When SrSi<sub>2</sub> (P6/mmm, No. 191) is calculated with r2SCAN, the density of states within about 0.2 eV of the Fermi level is 0.574 states/eV per atom and the mean Fermi velocity is 6.518 10⁵ m/s.

When Ir<sub>3</sub>Co<sub>2</sub>Al<sub>5</sub> (C2/m, No. 12) is calculated with PBE, the density of states within about 0.2 eV of the Fermi level is 0.376 states/eV per atom, the spin polarisation near the Fermi level is 37.86 % and the largest spin moment on one atom is 0.223 μB.

When D019 Ti<sub>3</sub>Ga (P6<sub>3</sub>/mmc, No. 194) (+0.75% uniaxial strain along [11-20]) is calculated with r²SCAN+rVV10, the volume is 16.1 Å³/atom. In experiments on unstrained Ti3Ga (P63/mmc), the volume is 16.54 Å³/atom (diffraction).

We ran AM05 on La2BiTiO6 (Fm-3m) (remark: doubtful: it includes the strain energy of another functional's geometry) and found that its energy of formation is -2.43 eV/atom.

When MoSiC<sub>2</sub> (P-4m2, No. 115) is calculated with PBE, the resistivity times mean free path, ρλ (in the basal plane) is 7.637 10⁻¹⁶ Ω m² and the resistivity times mean free path, ρλ (along c) is 9.403 10⁻¹⁶ Ω m².

When Ca2AgSn (Amm2) (+2.4% biaxial strain in the (100) plane, other dimensions held) is calculated with revPBE (remark: doubtful: the k-mesh, or the interpolation on it, may be too coarse), the density of states within about 0.2 eV of the Fermi level is 0.557 states/eV per atom and the mean Fermi velocity is 4.269 10⁵ m/s.

We ran PBE on hexagonal VB<sub>2</sub> (-2% biaxial strain in the (0001) plane) and found that its strain normal to the (0001) plane is 1.100 %.

We ran PBE on PdNi3GeSi (Pmma) and found that its density of states within about 0.4 eV of the Fermi level is 0.579 states/eV per atom.

When a nanosheet of WSnSe<sub>4</sub> is calculated with LDA, the work function is 5.30 eV.

When W3MoSe8 (Imm2) (+1% biaxial strain in the (010) plane) is calculated with PET-MAD-S 1.6+D3(BJ) (machine-learned potential), the volume is 21.2 Å³/atom.

When Ni<sub>3</sub>S<sub>2</sub> (R32, No. 155) (+1.2% biaxial strain in the (11-20) plane) is calculated with PBE, the lattice constant c is 7.217 Å, the density is 5.834 g/cm³, the mean distance to the nearest neighbour is 2.253 Å, the shortest distance from Ni to its first shell of neighbours is 2.251 Å, the longest distance from Ni to its first shell of neighbours is 2.563 Å and the strain normal to the (11-20) plane is -1.056 %. Experimentally, unstrained Ni3S2 (heazlewoodite, R32) has a = 5.741, c = 7.139 Å and a density of 5.82 g/cm³ (directly measured, natural mineral).

We ran PET-OMAD-S (machine-learned potential) on CaSrSn<sub>2</sub>O<sub>6</sub> (P4/mmm, No. 123) (at 8 GPa) and found that its lowest optical phonon at the zone centre (negative if imaginary) is -220.3 cm⁻¹.

We ran PBE on a nanosheet of H<sub>4</sub>MgCdO<sub>4</sub> (+2% biaxial strain in its plane) and found that its computed band gap is 2.77 eV.

We ran PBE on Cu<sub>2</sub>InAlO<sub>4</sub> (P-3m1, No. 164) and found that its lattice constant a is 3.111 Å, its lattice constant c is 11.67 Å, its density is 5.654 g/cm³, its mean distance to the nearest neighbour is 1.920 Å, its shortest distance from O to its first shell of neighbours is 1.863 Å and its longest distance from O to its first shell of neighbours is 2.012 Å.

When wurtzite BP is calculated with LDA, the volume is 11.3 Å³/atom. Experiment gives BP (F-43m) a volume of 11.77 Å³/atom (diffraction).

We ran HSE06@PBE on In<sub>2</sub>GaAlO<sub>6</sub> (P-6m2, No. 187) (+1.5% shear strain between [0001] and [11-20]) and found that its computed band gap is 3.14 eV.

We ran r2SCAN on WC-type NbN (P-6m2) (at 3 GPa) and found that its density of states within about 0.2 eV of the Fermi level is 0.086 states/eV per atom.

When Ta<sub>2</sub>Nb<sub>4</sub>AsP<sub>5</sub> (Imm2, No. 44) (+1% uniaxial strain along [001]) is calculated with PBEsol, the energy relative to the unstrained cell is 0.903 meV/atom and the uniaxial stress, positive in tension is 1.944 GPa.

When Pt<sub>5</sub>Co<sub>4</sub>Pd (P4/m, No. 83) is calculated with EAM (force field) (remark: without LO-TO splitting), the top optical phonon is 230 cm-1.

We ran PBE on CePtSi<sub>2</sub> (Cmcm, No. 63) (-0.5% biaxial strain in the (100) plane) (remark: doubtful) and found that its density of states within about 0.2 eV of the Fermi level is 1.426 states/eV per atom.

We ran PBEsol on Ba2TiO4 (I4/mmm) (on the lattice of Sr2TiO4) (remark: without LO-TO splitting) and found that its top optical phonon is 618 cm-1.

When PbGeSi<sub>2</sub>O<sub>8</sub> (P3, No. 143) is calculated with revTPSS, the mean electron mass is 0.84 m_e.

When SrCaCd2O4 (P4/mmm) is calculated with PBE, the volume is 15.7 Å³/atom.

When SnSiC<sub>2</sub> (P-6m2, No. 187) is calculated with rev-vdW-DF2, the density is 4.004 g/cm³, the mean distance to the nearest neighbour is 1.955 Å, the lattice constant a is 3.386 Å, the lattice constant c is 7.136 Å and the mean distance from the Sn site to its 3 nearest neighbours is 1.955 Å.

When FeSe (Cmme) (+1.5% uniaxial strain along [010]) is calculated with rev-vdW-DF2, the longest distance from Fe to its first shell of neighbours is 2.628 Å and the mean transverse strain is -0.327 %.

When W<sub>2</sub>Mo (Fmmm, No. 69) (+3% uniaxial strain along [100], other dimensions held) is calculated with PBE, the density of states within about 0.2 eV of the Fermi level is 0.536 states/eV per atom, the energy relative to the unstrained cell is 20.31 meV/atom and the uniaxial stress, positive in tension is 13.19 GPa.

When CrTi<sub>6</sub>C<sub>4</sub>Si (P-6m2, No. 187) is calculated with PBE, the density of states within about 0.4 eV of the Fermi level is 0.428 states/eV per atom, the spin polarisation near the Fermi level is 4.03 % and the largest spin moment on one atom is 2.486 μB.

We ran AM05 on SrMg<sub>2</sub>N<sub>2</sub> (P4mm, No. 99) (-0.5% uniaxial strain along [100]) and found that its mean electron mass is 0.22 m_e.

When CuAu-type NaBi is calculated with PBE+D3, the density of states within about 0.2 eV of the Fermi level is 0.358 states/eV per atom and the mean Fermi velocity is 11.07 10⁵ m/s.

We ran PBEsol on CaNi<sub>2</sub>P<sub>2</sub> (I4/mmm, No. 139) and found that its density of states within about 0.2 eV of the Fermi level is 0.425 states/eV per atom, its Drude plasma energy (mean over directions) is 4.717 eV, its Drude plasma energy (in the basal plane) is 4.342 eV, its Drude plasma energy (along c) is 5.389 eV, its resistivity times mean free path, ρλ (mean over directions) is 12.00 10⁻¹⁶ Ω m² and its resistivity times mean free path, ρλ (in the basal plane) is 13.57 10⁻¹⁶ Ω m².

We ran SevenNet-0 (machine-learned potential) on In8P3As5 (Amm2) (Amm2 order with 54% unlike pairs) and found that its volume is 28.2 Å³/atom.

When Ru<sub>2</sub>FePb (Fm-3m, No. 225) is calculated with AM05, the largest spin moment on one atom is 3.094 μB, the Poisson's ratio (Hill average) is 0.333, the longitudinal speed of sound in a polycrystal is 4.932 km/s, the transverse speed of sound in a polycrystal is 2.466 km/s and the elastic Debye temperature is 333.7 K.